Simulation summary

Within revPBE+D3, BaMn2As2 (I4/mmm) is found to have a spin moment per Mn atom of 3.29 Bohr magnetons. As measured, it has an ordered moment of 3.88 μB (tetragonal ThCr2Si2-type, for Mn, 10 K, neutron powder diffraction). phenakite-type Li$_{2}$BeF$_{4}$ was studied in PBEsol, where its average volume per atom equals 10.9 Å³ per atom. When it is measured, the volume is 10.82 Å³/atom (diffraction). Within SCAN, zinc-blende HgSe (No. 216) is found to have an a-axis length of 6.147 Å. Experiment gives HgSe (F-43m) a = 6.084 Å (zincblende, 298 K). Within AM05, Nb$_{3}$Au (No. 223) is found to have a formation energy per atom of -0.13 eV/atom. Within r2SCAN with independent particles and r2SCAN's gap, celestine (SrSO$_{4}$) (single point on the r2SCAN geometry) is found to have an ε$_{∞}$ of 2.87. Within r2SCAN+D3, monoclinic Ga$_{2}$Se$_{3}$ is found to have a calculated minimum direct band gap of 1.67 eV. Experimentally, it has a band gap of 2.28 eV (optical absorption edge). NbI$_{5}$ (No. 2) was studied in PBE, where its calculated minimum direct band gap equals 1.02 eV. Y$_{3}$Fe$_{5}$O$_{12}$ (No. 230) was studied in PBE0, where its Debye temperature equals 569 K. Experiment gives Y3Fe5O12 (Ia-3d) a Debye temperature of 562 K (garnet, from elastic constants). Within PET-MAD (a learned potential that was trained on r2SCAN), at its own relaxed structure and not DFT's, calcite-type CdCO$_{3}$ is found to have an average volume per atom of 11.5 Å³ per atom. In experiments on it, the volume is 11.39 Å³/atom (diffraction). LiV3O8 (P21/m) was studied in vdW-DF3-opt2, where its formation energy per atom equals -2.48 eV/atom. Within optB86b-vdW, Zn2GeO4 (R-3) is found to have an average volume per atom of 13.5 Å³ per atom. In experiments on it, the volume is 13.41 Å³/atom (diffraction). Na$_{2}$Mg(CO$_{3}$)$_{2}$ (No. 148) was studied in optB88-vdW, where its isotropic shear modulus equals 40.0 GPa, its Young's modulus (isotropic average) equals 102 GPa, its isotropic Poisson's ratio equals 0.272, its c$_{11}$ equals 180 GPa, its c$_{12}$ equals 47.6 GPa and its c$_{13}$ equals 33.7 GPa. Within PBE0, cubic Mg$_{2}$Si (single point on the r2SCAN geometry) is found to have a calculated bandgap of 1.17 eV. In the lab, Mg2Si (Fm-3m) shows a band gap of 0.77 eV (antifluorite, 0 K). Mg$_{3}$Al$_{2}$Si$_{3}$O$_{12}$ garnet was studied in BLYP, where its c$_{33}$ equals 244 GPa, its c$_{44}$ equals 68.2 GPa and its c$_{66}$ equals 68.2 GPa. Experiment gives it a C44 of 91.6 GPa (pyrope, garnet, single crystal, 298 K). Within r2SCAN+D4, schreibersite (Fe$_{3}$P) is found to have an a-axis length of 9.085 Å and a c lattice constant of 4.362 Å. Experimentally, it has a = 9.108, c = 4.455 Å (body-centred tetragonal, X-ray diffraction). Within LDA, CsCuS$_{6}$ (No. 2) is found to have an a-axis length of 6.813 Å, a unit cell dimension b of 10.468 Å, a c lattice constant of 10.855 Å, an interaxial angle alpha of 74.43 deg, an interaxial angle β of 88.12 deg and an interaxial angle gamma of 78.58 deg. Within revPBE, zinc-blende CdSe (No. 216) is found to have an a-axis length of 6.260 Å. When it is measured, a = 6.077 Å (zinc blende, perpendicular to surface, X-ray diffraction). CsMnBr$_{3}$ (No. 194) was studied in PBE+U, where its c$_{33}$ equals 33.1 GPa, its c$_{44}$ equals 0.8 GPa and its c$_{66}$ equals 6.1 GPa. Measurements on CsMnBr3 (P63/mmc) find a C33 of 39.3 GPa (single crystal, 298 K, ultrasonic phase comparison) and a C44 of 2.9 GPa (single crystal, 298 K, ultrasonic phase comparison). Within B3LYP, 2MC-Sb$_{5}$O$_{7}$I is found to have an a-axis length of 7.141 Å, a unit cell dimension b of 14.040 Å, a c lattice constant of 14.163 Å and an interaxial angle β of 121.24 deg. Within HISS, marcasite-type RuAs$_{2}$ (single point on the r2SCAN geometry) is found to have a calculated bandgap of 1.19 eV. As measured, it has an optical gap of 0.8 eV (powder, 295 K, approximate, diffuse reflectance). Within revPBE+D3, full-Heusler Ru$_{2}$VGe is found to have an a-axis length of 5.931 Å. Within r2SCAN0, zinc-blende GaSb is found to have a calculated bandgap of 1.68 eV. In the lab, GaSb (F-43m) shows a band gap of 0.67 eV (298 K). Within DD-r2SCANH with spin-orbit coupling, orthorhombic perovskite AgNbO$_{3}$ (No. 57) (single point on the r2SCAN geometry) is found to have a calculated minimum direct band gap of 3.41 eV. In the lab, AgNbO3 (Pbcm) shows a band gap of 2.8 eV (polycrystal, UV-vis absorption). Within r2SCANh, wurtzite AlN (P63mc) is found to have a calculated bandgap of 5.67 eV. In the lab, it shows a band gap of 6.2 eV (wurtzite, 298 K). Within PBE, Sr$_{2}$ZnSn$_{2}$OS$_{6}$ (No. 113) is found to have a formation energy per atom of -1.22 eV/atom. Within PBEsol, Ba$_{3}$P$_{3}$O$_{10}$Cl (No. 29) is found to have a calculated minimum direct band gap of 5.36 eV. Within vdW-DF-cx, demicheleite-(Br) (BiSBr) (Pnma) is found to have an a-axis length of 8.122 Å, a unit cell dimension b of 4.037 Å and a c lattice constant of 9.756 Å. In experiments on it, a = 8.02, b = 4.01, c = 9.7 Å (diffraction, on the paper's own axes). L12 HfRh$_{3}$ was studied in LAK, where its average volume per atom equals 15.7 Å³ per atom. In experiments on it, the volume is 14.96 Å³/atom (diffraction). kesterite-type copper zinc germanium sulfide was studied in vdW-DF3-opt2, where its a-axis length equals 5.322 Å and its c lattice constant equals 10.564 Å. When it is measured, a = 5.342, c = 10.51 Å (X-ray diffraction). Within SCAN, zircon-type ScPO4 (I41/amd) is found to have a calculated minimum direct band gap of 5.45 eV. Within r2SCAN+D4, double perovskite Ba$_{2}$EuSbO$_{6}$ is found to have an average volume per atom of 15.3 Å³ per atom. Experimentally, it has a volume of 15.29 Å³/atom (diffraction). Within optB88-vdW, EuIrGe$_{3}$ (No. 107) is found to have a spin moment per Eu atom of 6.71 Bohr magnetons.